| crystal | space group | system | functional | remark | result | experiment |
|---|---|---|---|---|---|---|
| Ta2Tl4S11 | P-1, no. 2 | - | BEEF-vdW | - | enthalpy of formation -0.6 eV/atom | - |
| iridium triantimonide | Im-3, no. 204 | - | GGA-PBEsol | - | cell volume per atom 25 Å³/atom | volume 24.76 Å³/atom (diffraction) |
| Re4Si7 | Cm | - | r2SCAN+rVV10 | - | cell volume per atom 14 Å³/atom | - |
| BaMnF4 | Cmc21 | - | GGA-PBEsol | - | a-axis lattice constant 4.204 Å; unit-cell parameter b 15.046 Å; c 5.912 Å | a = 4.219, b = 15.098, c = 6.001 Å (245 K, diffraction, on the paper's own axes) |
| chalcopyrite zinc tin diphosphide | I-42d, no. 122 | - | GGA-PBEsol | - | maximum Gamma-point phonon wavenumber with the LO-TO correction 351 cm⁻¹ | - |
| hexaboron monoxide | R-3m, no. 166 | - | PBE0 | - | theoretical band gap E_g 3.5 eV | - |
| CsCl-type CsBr | Pm-3m | - | revPBE+D3 | - | maximum Gamma-point phonon wavenumber with the LO-TO correction 105 cm⁻¹; zone-center LO phonon frequency 105 cm⁻¹ | zone-centre LO phonon 112 cm⁻¹ (infrared reflectivity oscillator fit) |
| Cs2AgBiCl6 double perovskite | Fm-3m | - | DFT-LDA | - | enthalpy of formation -1.5 eV/atom | - |
| orthorhombic silicon(IV) selenide | - | using the r2SCAN-rVV10 relaxed structure | LC-ωPBE | - | theoretical band gap E_g 7.6 eV | SiSe2 (phase not stated): band gap 2.4 eV |
| hafnium indium carbide MAX phase | P63/mmc, no. 194 | - | revPBE | - | a-axis lattice constant 3.343 Å; c 14.970 Å | a = 3.3, c = 14.73 Å (MAX phase) |
| dicalcium cuprate | Immm, no. 71 | - | r2SCAN+U | - | cell volume per atom 12 Å³/atom | volume 12.56 Å³/atom (diffraction) |
| α-CoI2 | P-3m1 | - | r2SCAN+D4 | - | cell volume per atom 31 Å³/atom | - |
| strontium tetraborate | Pmn21, no. 31 | - | PET-MAD (a learned potential that was trained on r2SCAN), at its own relaxed structure and not DFT's | - | cell volume per atom 8 Å³/atom | volume 8.37 Å³/atom (diffraction) |
| Heusler AlNbNi2 | - | - | GGA-PBEsol | - | a-axis lattice constant 5.928 Å | a = 5.97 Å |
| β-lithium aluminide | Fd-3m, no. 227 | - | PET-OMATPES (a learned potential that was trained on r2SCAN), at its own relaxed structure and not DFT's | - | enthalpy of formation -0.2 eV/atom | formation enthalpy -48.6 kJ/mol (experimental value quoted from Barin's thermochemical tables) |
| disodium trititanate | P21/m, no. 11 | - | vdW-DF3-opt2 | without LO-TO splitting | highest phonon wavenumber at q = 0 (without LO–TO splitting) 886 cm⁻¹ | - |